Calculated properties

r2SCAN+rVV10 run on Rb8CdBr10F40 in I422, #97 finished: cell volume per atom = 18.2 Å³ per atom
r2SCAN+rVV10 run on Y2P in R-3m, #166 finished: cell volume per atom = 27.4 Å³ per atom
r2SCAN+rVV10 run on LaBi2S4Br in C2/m, #12 finished: cell volume per atom = 26.3 Å³ per atom
r²SCAN run on LiPdH2 in R-3m, #166 finished: cell volume per atom = 8.8 Å³ per atom
r²SCAN run on Rb3TaO4 in C2, #5 finished: cell volume per atom = 23.6 Å³ per atom
r²SCAN run on Ca3Al2P4 in C2/c, #15 finished: cell volume per atom = 22.3 Å³ per atom
HSE06 run on YNbO4 in I41/amd finished: cell volume per atom = 14.5 Å³ per atom [experimental value: YNbO4 (C2/c): volume 12.22 Å³/atom (diffraction)]
GGA-PBE run on Fe3GaH in Pm-3m, #221 finished: cell volume per atom = 10.0 Å³ per atom
r²SCAN run on SnAs2Te4 in R-3m, #166 finished: cell volume per atom = 30.1 Å³ per atom
r2SCAN+D4 run on ScGaBr6 in P312, #149 finished: cell volume per atom = 29.7 Å³ per atom
optB86b-vdW run on Zr2HI6 in Amm2 finished: cell volume per atom = 34.2 Å³ per atom
r2SCAN+rVV10 run on demicheleite-(Cl) (BiSCl) finished: cell volume per atom = 26.4 Å³ per atom [experimental value: volume 25.79 Å³/atom (diffraction)]
rev-vdW-DF2 run on Li2B3N3Br2 in P321, #150 finished: cell volume per atom = 16.2 Å³ per atom
r²SCAN run on CaSc5Al4 in P4/mmm, #123 finished: cell volume per atom = 21.7 Å³ per atom
GGA-PBEsol run on BaSmO(BO3) in P-6m2, #187 finished: cell volume per atom = 14.6 Å³ per atom
r²SCAN run on YRu2B2C in I4/mmm finished: cell volume per atom = 12.3 Å³ per atom
r²SCAN run on NaLiTl2S4 in I-4m2, #119 finished: cell volume per atom = 21.6 Å³ per atom
r2SCAN+rVV10 run on InGeI4F2 in P3, #143 finished: cell volume per atom = 33.0 Å³ per atom
r²SCAN run on CaBr2O4 in Fddd, #70 finished: cell volume per atom = 15.6 Å³ per atom
r²SCAN run on YCo4P3 in P4/mmm, #123 finished: cell volume per atom = 12.7 Å³ per atom
r²SCAN run on HfZr in Pmma, #51 finished: cell volume per atom = 22.9 Å³ per atom
r²SCAN run on Y3Cu3Sb4 in I-43d, #220 finished: cell volume per atom = 21.9 Å³ per atom
r²SCAN run on Ta2V3Ga in P63/mmc finished: cell volume per atom = 14.9 Å³ per atom
r2SCAN+rVV10 run on CsAsS2O8 in P1, #1 finished: cell volume per atom = 15.3 Å³ per atom
r²SCAN run on CsRbNa2(O2)2 in P-3m1 finished: cell volume per atom = 17.6 Å³ per atom
r²SCAN run on BaSi2As2 in P42mc finished: cell volume per atom = 25.3 Å³ per atom
r²SCAN run on Sr4GeS5 in P2_1/m, #11 finished: cell volume per atom = 28.0 Å³ per atom
r2SCAN+rVV10 run on Si2H2S in Cmcm finished: cell volume per atom = 18.0 Å³ per atom
r²SCAN run on HoThSbO2 in P4/nmm, #129 finished: cell volume per atom = 19.8 Å³ per atom
r²SCAN run on Pd2CdGa in P4/mmm, #123 finished: cell volume per atom = 15.7 Å³ per atom
r2SCAN+rVV10 run on CsAlSe2 in C2/c, #15 finished: cell volume per atom = 33.3 Å³ per atom
LDA run on RhTe3 in C2/m, #12 finished: cell volume per atom = 25.1 Å³ per atom